Simulation summary

Within HSE, K2Cd3SnP4 (Cm) is found to have a formation energy per atom of -0.33 eV per atom.

Within r²SCAN, Sr8Pd23MoO32 (I-4m2) is found to have a formation energy per atom of -1.33 eV per atom.

Within r2SCAN+rVV10, Ag1 In1 Te3 Zn1 (I-42d) is found to have a formation energy per atom of -0.38 eV per atom.

Within r²SCAN, Pd1 Pt4 (I4/m) is found to have a formation energy per atom of -0.02 eV per atom.

Within r2SCAN+rVV10, Sb1 Sc5 Se5 (C2/m) is found to have a formation energy per atom of -1.78 eV per atom.

When ScNi (Pm-3m) is measured, the formation enthalpy is -89.3 kJ/mol (give or take 0.024, by direct synthesis calorimetry). Within GGA-PBEsol, ScNi (Pm-3m) is found to have a formation energy per atom of -0.50 eV per atom.

Ag1 Al1 S1 Te1 (Cc) was studied in r²SCAN, where its formation energy per atom equals -0.64 eV per atom.

Within r²SCAN, Nd3ZnN (Pnma) is found to have a formation energy per atom of -0.81 eV per atom.

Experiment gives CaMoO4 (I41/a) a formation enthalpy of -369.5 kcal/mol (298 K). Within r²SCAN, scheelite-type calcium molybdate is found to have a formation energy per atom of -2.75 eV per atom.

Within r²SCAN, PtCu6 (R-3) is found to have a formation energy per atom of -0.09 eV per atom.

Dy4Te3S4 (C2/m) was studied in r²SCAN, where its formation energy per atom equals -1.99 eV per atom.

As measured, NaVO3 (monoclinic, C2/c) has a formation enthalpy of -1147 kJ/mol (298 K). metamunirite (sodium trioxovanadate(V)) was studied in r2SCAN+rVV10, where its formation energy per atom equals -2.51 eV per atom.

Cd4 O9 Ta2 (P-3c1) was studied in HSE, where its formation energy per atom equals -1.99 eV per atom.

In experiments on SiB6 (phase not stated), the formation enthalpy is -117 kJ/mol. Within r²SCAN, SiB6 (silicon hexaboride) (R-3m) is found to have a formation energy per atom of 0.05 eV per atom.

WMnP2 (P63/mmc) was studied in r²SCAN, where its formation energy per atom equals -0.52 eV per atom.

Within r2SCAN+rVV10, Na2Pb2S3 (P-3m1) is found to have a formation energy per atom of -0.82 eV per atom.

Within r²SCAN, Ce2 Co15 Mn2 (R-3m) is found to have a formation energy per atom of -0.07 eV per atom.

Within r²SCAN, Ta4NbRh (Cmmm) is found to have a formation energy per atom of -0.24 eV per atom.

Within r²SCAN, Mn2 N3 Na1 (Cmc2_1) is found to have a formation energy per atom of -0.36 eV per atom.

Within r²SCAN, Ba4 Mg1 N6 Si2 (Fddd) is found to have a formation energy per atom of -1.15 eV per atom.

Within r²SCAN, Co1 Pt4 (I4/mmm) is found to have a formation energy per atom of -0.08 eV per atom.

Within r²SCAN, Co2 Ga3 Na1 (Cmcm) is found to have a formation energy per atom of -0.15 eV per atom.

Within HSE, Ca2 Co1 O7 Si2 (P-42_1m) is found to have a formation energy per atom of -2.85 eV per atom.

face-centered cubic praseodymium (spin polarisation off) was studied in r²SCAN, where its formation energy per atom equals 0.01 eV per atom.